BaNCTeCl [P2_1/m, monoclinic] ((100) plane strained biaxially by +2.4%) was studied in PET-OMat-S (machine-learned potential), where its V/N equals 29.0 Å³/atom.
Within rigid-ion Morse (force field), TiSiO4 [Cmmm, orthorhombic] ((001) plane strained biaxially by +1.5%) is found to have a V/N of 9.5 Å³/atom.
WO3 [Pm-3m] (+1.2% uniaxial strain along [111]) was studied in DFT (PBEsol), where its V/N equals 13.8 Å³/atom. As measured, unstrained WO3 (P21/c) has a volume of 13.24 Å³/atom (diffraction).
InGa2Al3N6 [P3m1] (-3% uniaxial strain along [0001]) was studied in DFT (PBEsol), where its V/N equals 11.4 Å³/atom.
Within MACE-MPA-0 (machine-learned potential), Fe2CuNi5 [Pmmm, orthorhombic] ((001) plane strained biaxially by +1%) is found to have a V/N of 11.4 Å³/atom.
CaCd2S3 [Cmmm] was studied in PET-MAD-S 1.6 (machine-learned potential), where its V/N equals 24.3 Å³/atom.
Within DFT (PBEsol), Hf2MnCo [I4/mmm, tetragonal] is found to have a V/N of 14.9 Å³/atom.
MnFe2 [C2/m, monoclinic] ((001) plane strained biaxially by -0.75%) was studied in MEAM (force field), where its V/N equals 11.9 Å³/atom.
Within DFT (PBEsol), Ba2Si3Ge [Imm2] (+1.5% uniaxial strain along [010]) is found to have a V/N of 25.6 Å³/atom.
Hg2Zn3SeTe4 [Imm2, orthorhombic] ((001) plane strained biaxially by +3%) was studied in DFT (LDA), where its V/N equals 28.9 Å³/atom.
monoclinic BaBiO3 [C2/m, monoclinic] was studied in PET-OMAD-S (machine-learned potential), where its V/N equals 16.4 Å³/atom. Experiment gives it a volume of 16.35 Å³/atom (diffraction).
Within PBE+D3, BiSbSeTe2 [P21/m] is found to have a V/N of 31.7 Å³/atom.
Within r²SCAN+D3(BJ), HgZnTe2 [P3m1, trigonal] is found to have a V/N of 31.2 Å³/atom.
Ni3SnBi [P-6m2] was studied in DFT (LDA), where its V/N equals 15.7 Å³/atom.
Within PET-MAD-S 1.6 (machine-learned potential), Ba2H3NO6 [P-62m, hexagonal] is found to have a V/N of 13.2 Å³/atom. When it is measured, the volume is 13.09 Å³/atom (150 K, diffraction).
Bi2FeAlO6 [P4/mmm, tetragonal] (12 GPa) was studied in DFT (PBE), where its V/N equals 10.5 Å³/atom.